DFT results

compound, space group, system, measured, method, remark, result
Ti3CrMo2N6, P-6, "+1.5% biaxial strain in the (0001) plane, other dimensions held", -, RPBE, -, total magnetic moment per atom 0.06 μ_B/atom
Al2SbCl, #166, -, -, PET-OMat-S (machine-learned potential), -, elastic modulus C11 50.83 GPa; elastic modulus C12 42.12 GPa; elastic modulus C13 20.13 GPa; elastic modulus C33 43.13 GPa; elastic modulus C44 -6.47 GPa
Sn2GeSe6, #162, (0001) plane strained biaxially by -1.2%, -, MACE-MPA-0+D3(BJ) (machine-learned potential), -, lowest zone-center optical phonon frequency (negative if imaginary) 37.12 cm⁻¹
Zr3Pb3C4Ge2, #156, -, -, r²SCAN+rVV10, -, ΔE_f 0.44 eV/atom
Mn3Fe3Sn2, #187, (0001) plane strained biaxially by -0.5%, -, DFT-PBEsol, -, total magnetic moment per atom 1.38 μ_B/atom
MgZnPI, -, two-dimensional (2D) nanosheet, -, TPSS, doubtful, valence band maximum below the vacuum level 3.07 eV
TiVSi, R3m, at 6 GPa, -, DFT-PBEsol, -, volume 14.7 Å³ per atom
Sr2ScTaO6, C2/c, +0.5% biaxial strain in the (001) plane, -, DFT-PBE, -, calculated band gap 3.50 eV
CuPt-ordered In0.5Ga0.5Sb, #160, P = 4 GPa, -, DFT (r2SCAN), -, volume 29.8 Å³ per atom
CrTiN2, #123, -, -, DFT (LDA), -, average DOS within approximately ±0.2 eV of the Fermi level 0.495 states/eV per atom; mean Fermi velocity ⟨v_F⟩ 4.185 10⁵ m/s; degree of spin polarisation around E_F 17.16 %; largest local spin magnetic moment μ_spin 2.172 μB
ordered ZnGe0.5Si0.5N2, #7, +1% uniaxial deformation along [001], -, DFT-PBEsol, -, effective mass of electrons 0.25 m_e
rock salt TiN, #225, -, -, PET-OMAD-S (machine-learned potential), without LO-TO splitting, highest phonon wavenumber at q = 0 (without LO–TO splitting) 534 cm⁻¹
Hf2ZrS2Se4, -, two-dimensional (2D) nanosheet, -, DFT (r2SCAN), doubtful, valence band maximum below the vacuum level 6.11 eV
ordered Sn1.5Ge0.5SiN4, #6, -, -, DFT-PBE, -, volume 13.8 Å³ per atom
Be3CoO4, #121, -, -, PET-OMat-S (machine-learned potential), -, K_0 173 GPa
Ag2TeO3, #12, -2% uniaxial deformation along [100], unstrained Ag2TeO3 (P21/c): volume 15.13 Å³/atom (diffraction), DFT-PBE, -, volume 20.2 Å³ per atom
Ti3SiO8, C2/m, +2% biaxial strain in the (001) plane, -, PET-OMat-S+D3(BJ) (machine-learned potential), -, volume 10.0 Å³ per atom
Ni8Zn5B4, Cmmm, -, -, DFT-PBE, -, unit cell dimension a 8.261 Å; lattice parameter b 15.58 Å; c 2.742 Å
ordered Na0.5Li0.5AgIn2S4, #5, -, -, DFT-PBEsol, -, effective mass of electrons 0.17 m_e
ordered Sc0.5In0.5N, #166, "ε_biax = +1.5% in the (0001) plane, all other strains zero", -, PET-OMat-S+D3(BJ) (machine-learned potential), -, "energy relative to the unstrained structure 7.326 meV atom⁻¹; average in-plane normal stress (+ tensile, − compressive) 6.453 GPa"
WAl, #65, -, -, DFT-PBE, -, volume 15.5 Å³ per atom
In2GaAlO6, R3, -, -, DFT-PBE, -, orientationally averaged effective hole mass (harmonic average) 1.774 m_e
Cu4C2N3F3, #189, -, -, PBE+D3(BJ), -, volume 13.0 Å³ per atom
Pb3LaTa3O12, R3m, -, -, WC, -, effective mass of electrons 0.69 m_e
VRh2Sn, #139, (001) plane strained biaxially by +1%, -, DFT-PBEsol, -, calculated band gap 0.00 eV
Bi2RuFeO6, #146, -, -, PET-OMat-S (machine-learned potential), -, K_0 104 GPa
InGaTe2, I222, +2% biaxial strain in the (010) plane, -, PET-OMat-S (machine-learned potential), -, volume 32.0 Å³ per atom
alpha-Sn, -, -, "Debye temperature 210 K (gray); Sn (I41/amd): Vickers hardness 7 kgf/mm² (microhardness), longitudinal speed of sound 3.32 km/s (298 K), transverse speed of sound 1.67 km/s (293 K, isotropic solid); Sn (beta (white tin), I41/amd): Poisson's ratio 0.33", rSCAN, -, ν_H 0.255; calculated Vickers hardness (empirical relation) 3.765 GPa; longitudinal acoustic velocity (polycrystalline average) 3.693 km/s; polycrystalline transverse sound velocity 2.119 km/s; Debye temperature Θ_D from the average sound velocity 213.2 K
rutile VO2, #136, -, "density 4.67 g/cm³ (rutile), a = 4.555, c = 2.851 Å (rutile, metallic phase, above transition temperature)", DFT-PBE, -, ρ 4.618 g/cc; mean nearest-neighbour distance 1.923 Å; unit cell dimension a 4.584 Å; c 2.839 Å; mean V-site bond distance (CN = 6) 1.930 Å
ReMn5Pt2, #123, (001) plane strained biaxially by +1.5%, -, DFT-PBE, -, average DOS within approximately ±0.2 eV of the Fermi level 0.902 states/eV per atom; degree of spin polarisation around E_F -7.55 %; largest local spin magnetic moment μ_spin 3.240 μB; energy relative to the unstrained structure 5.899 meV atom⁻¹
NbCo, #187, -, -, DFT (LDA), -, ΔE_f 0.16 eV/atom
ordered NaTa0.5Nb0.5O3, #146, -, -, TPSS, -, effective mass of electrons 0.73 m_e